Calculated properties

| formula | space group | system | method | volume [Å³/atom] | lab value |
|---|---|---|---|---|---|
| FePd6Sb | P4/mmm | +3% biaxial strain in the (001) plane | SevenNet-0 (machine-learned potential) | 15.9 | - |
| Ag5Ni | Cmmm | - | PBEsol | 15.6 | - |
| S | P2_1/c | -3.6% (100) biaxial strain | r²SCAN+D3(BJ) | 23.6 | unstrained S (P21/c): volume 24.41 Å³/atom (diffraction) |
| CaGe2O5 | P-1 | - | PBEsol | 11.5 | volume 11.35 Å³/atom (diffraction) |